PdTiSi₂ (P2₁/m), (100) surface, t_film = 9.7 Å by PBE -> computed energy gap 0.0 eV
Ti₄CN₃ (C2/m), (010) surface, t_film = 6.0 Å by r²SCAN -> computed energy gap 0.0 eV
TiAl (titanium monoaluminide) (C2/m), (010) surface, t_film = 10.2 Å by PBEsol -> computed energy gap 0.0 eV; vs experimental value: bulk TiAl (P4/mmm): band gap 0 eV (metallic, no gap)
KNa2SbS4 (I-42m), (001) surface, 11.7 Å film by PBE -> computed energy gap 2.2 eV
rhombohedral germanium(II) selenide, (11-20) surface, t_film = 21.5 Å by HSE06@PBE -> computed energy gap 0.7 eV; vs experimental value: bulk GeSe (orthorhombic): band gap 1.2 eV (approximate value)
face-centered tetragonal indium metal, (001) surface, t_film = 10.8 Å by PBE+D3(BJ) -> computed energy gap 0.0 eV; vs experimental value: bulk In (I4/mmm): band gap 0 eV (a metal, no gap)
3C-gallium monophosphide, (110) surface, t_film = 7.8 Å by r²SCAN -> computed energy gap 1.6 eV; vs experimental value: bulk GaP (cubic, F-43m): band gap 2.26 eV (300 K)
ReV₂Al (Fm-3m) by WC -> computed energy gap 0.0 eV
Pb3CdSn2Se6 (Cmmm) by WC -> computed energy gap 0.0 eV
1T-HfSe2 (P-3m1) by LDA (VWN) (remark: doubtful: the gap is so narrow that the bands may be crossed or inverted) -> computed energy gap 0.1 eV; vs experimental value: band gap 1.1 eV
ordered W₀.₅Mo₀.₅SSe (Pm), 2D form, 1-layer by LDA -> computed energy gap 1.6 eV; vs experimental value: W0.5Mo0.5SSe (alloy, P63/mmc): optical gap 1.74 eV (nanostructure, UV-Vis absorbance)
Al3P2As (Imm2), (010) surface, 17.6 Å film by TPSS -> computed energy gap 1.0 eV
ordered Cd₀.₅Zn₀.₅ClBr (Cm), 2D form, 1-layer by PBE0@PBE -> computed energy gap 5.5 eV
ZnMg₃S₃O (Amm2) by HSE06@PBE -> computed energy gap 3.3 eV
Ba4Zr2SnPbO12 (I4/mmm) by r²SCAN -> computed energy gap 1.8 eV
K₅RbCl₆ (C2/m), (010) surface, t_film = 20.0 Å by HSE06@PBE -> computed energy gap 5.7 eV
Ga₂Cd₃GeO₈ (Cm) by HSE06@PBE -> computed energy gap 2.0 eV
LiPtSc₂ (Fm-3m), (110) surface, t_film = 4.7 Å by PBE -> computed energy gap 0.0 eV
B2 caesium hydride by PBE -> computed energy gap 2.6 eV; vs experimental value: CsH (Fm-3m): band gap 4.4 eV (at zero pressure)
ordered Hf₀.₈Zr₀.₂N (Immm), (010) surface, t_film = 9.1 Å by PBEsol -> computed energy gap 0.0 eV
WSSe (R3m) by HSE06 -> computed energy gap 1.3 eV; vs experimental value: WSSe (R3m): optical gap 1.84 eV (film, 1 layer, photoluminescence band centre)
PtNiGeSi (P21/m), (010) surface, 5.3 Å film by optB88-vdW -> computed energy gap 0.0 eV
CoCuGe2 (Pmn21) by PBEsol -> computed energy gap 0.0 eV
BN (boron nitride) (Fmm2) by PBE0@PBE -> computed energy gap 5.4 eV; vs experimental value: BN (hexagonal, P63/mmc): band gap 5.9 eV (direct)
AlInBAs₃ (P3m1), (11-20) surface, t_film = 7.9 Å by PBE -> computed energy gap 0.8 eV
PbCd₂O₄ (I4/mmm) by PBE -> computed energy gap 0.0 eV; vs experimental value: PbCd2O4 (amorphous): optical gap 1.8 eV
ordered PbS₀.₅Se₀.₅ (R-3m), (11-20) surface, t_film = 8.5 Å by HSE06 -> computed energy gap 1.8 eV; vs experimental value: bulk PbS0.5Se0.5 (alloy, Fm-3m): band gap 0.33 eV (300 K)
Ge3CSi16 (P1) by PBE -> computed energy gap 0.3 eV
Zr₃Ge₃N₈ (C2) by GLLB-SC -> computed energy gap 3.4 eV
Ti₄CS (I-4m2), (100) surface, t_film = 6.7 Å by RPBE -> computed energy gap 0.0 eV
AlSb (aluminium antimonide) (F-43m), (110) surface, t_film = 13.1 Å by HSE06@PBE -> computed energy gap 1.3 eV; vs experimental value: bulk AlSb (zincblende, F-43m): band gap 1.6 eV (0 K)
Sn6Ge3PbSi2 (C2), (100) surface, 19.9 Å film by PBE -> computed energy gap 0.0 eV